Electron mass, by material and method

### Ag8SnSe6 (Pmn21)
| source | value | notes |
|---|---|---|
| lab | 0.2 m_e | 300 K, density-of-states mass from Seebeck and Hall data |
| r2SCAN meta-GGA | 0.097 m_e | calculated |

### β-GaSe
| source | value | notes |
|---|---|---|
| lab | 1.6 m_e | hexagonal, along c |
| lab | 0.5 m_e | hexagonal, in the basal plane |
| DFT-LDA | 0.089 m_e | calculated |
| GLLB-SC | 0.145 m_e | calculated |
| r2SCAN meta-GGA | 0.18 m_e | calculated |

### fcc Kr (Fm-3m)
| source | value | notes |
|---|---|---|
| lab | 0.5 m_e | solid, from Wannier series of methyl iodide impurity, impurity absorption spectra |
| MGGAC | 0.495 m_e | calculated |
| HSE06+D3 | 0.523 m_e | calculated |
| DFT-LDA | 0.395 m_e | calculated |

### Ru2Si3 (Pbcn)
| source | value | notes |
|---|---|---|
| lab | 3.9 m_e | orthorhombic, derived from temperature dependence of transport, Hall mobility and Seebeck |
| DFT (PBEsol) | 1.3 m_e | calculated |
| r2SCAN meta-GGA | 1.1 m_e | calculated |

### cuprite-type Ag2O
| source | value | notes |
|---|---|---|
| lab | 0.7 m_e | - |
| r2SCAN meta-GGA | 0.53 m_e | calculated |

### wurtzite GaN (P63mc)
| source | value | notes |
|---|---|---|
| lab | 0.2 m_e | - |
| DFT (PBE) | 0.155 m_e | calculated |
| r2SCAN meta-GGA | 0.184 m_e | calculated |
| DFT-LDA | 0.161 m_e | calculated |

### zinc-blende ZnS (F-43m)
| source | value | notes |
|---|---|---|
| lab | 0.2 m_e | infrared cyclotron resonance in pulsed fields |
| DFT (PBEsol) | 0.169 m_e | calculated |
| DFT-LDA | 0.169 m_e | calculated |
| r2SCAN meta-GGA | 0.196 m_e | calculated |

### CuInTe2 (I-42d)
| source | value | notes |
|---|---|---|
| lab | 0.155 m_e | density-of-states, donor degeneracy factor 1/2 assumed, carrier concentration vs temperature |
| lab | 0.16 m_e | single crystal, density-of-states, from transport analysis, carrier concentration and mobility |
| r2SCAN meta-GGA | 0.06 m_e | calculated |
| r²SCAN+rVV10 | 0.065 m_e | calculated |